Calculated properties

Bi₂PdSn₃Sr₃, (10-10) film, film thickness ~14 Å, plane indexed on the ordered lattice
functional: PBEsol
unit-cell edge length a: 4.579 Å
lattice constant b: 8.123 Å
nearest-neighbor distance averaged over all atoms: 3.021 Å
thickness t measured between outermost atomic centres: 12.43 Å

Co₂EuSi₂ (I4/mmm, no. 139)
functional: PBEsol
unit-cell edge length a: 3.862 Å
lattice constant c: 9.911 Å
ρ: 7.324 g/cc
nearest-neighbor distance averaged over all atoms: 2.409 Å
mean Co–neighbor distance (4 nearest neighbors): 2.254 Å
observed: a = 3.922, c = 9.836 Å (300 K, synchrotron powder diffraction)

BaP₃Zn₃ (Pm3̄n, no. 223), Cd substitutional on Zn (Cd_{Zn}), 1 out of 12
functional: r²SCAN
unit-cell edge length a: 6.736 Å
average distance from the dopant site to its 4 nearest neighbors: 2.540 Å
relative variation of the volume per atom: 2.024 %

tetragonal N₃Nb₄, Cr substitutional on Nb (Cr_{Nb}) (5-fold site), 1 out of 20
functional: r²SCAN
unit-cell edge length a: 4.381 Å
lattice constant c: 8.615 Å
average distance from the dopant site to its 5 nearest neighbors: 2.107 Å
relative variation of the volume per atom: -0.690 %

Al₅TaTi₄ (P4/mmm, no. 123)
functional: r²SCAN
unit-cell edge length a: 2.813 Å
lattice constant c: 20.40 Å

Sc4AgCu (P4/mmm), Au substituting for Cu, 1 in 4
functional: r²SCAN
unit-cell edge length a: 3.357 Å
lattice constant c: 11.07 Å
average distance from the dopant site to its 8 nearest neighbors: 2.885 Å
relative variation of the volume per atom: 0.909 %

O₃Rb (P2₁/c, no. 14)
functional: PBEsol
unit-cell edge length a: 6.579 Å
lattice constant b: 5.654 Å
lattice constant c: 8.866 Å
ρ: 3.201 g/cc
nearest-neighbor distance averaged over all atoms: 1.738 Å
β angle of the conventional unit cell: 122.9 deg
observed: a = 6.441 Å (single crystal, 248 K, single-crystal X-ray diffraction, on the paper's own axes)

Pt2GeSi (Pmma)
functional: PBEsol
unit-cell edge length a: 4.898 Å
lattice constant b: 4.902 Å
lattice constant c: 5.009 Å